DFT results

compound; space group; observed; theory; bulk modulus [GPa]
rock-salt ScSb; Fm3̄m; bulk modulus = 58 GPa (powder, synchrotron X-ray diffraction under pressure); DFT (PBEsol); 73
NbV2Mn6; I4/mmm; -; DFT (r2SCAN); 100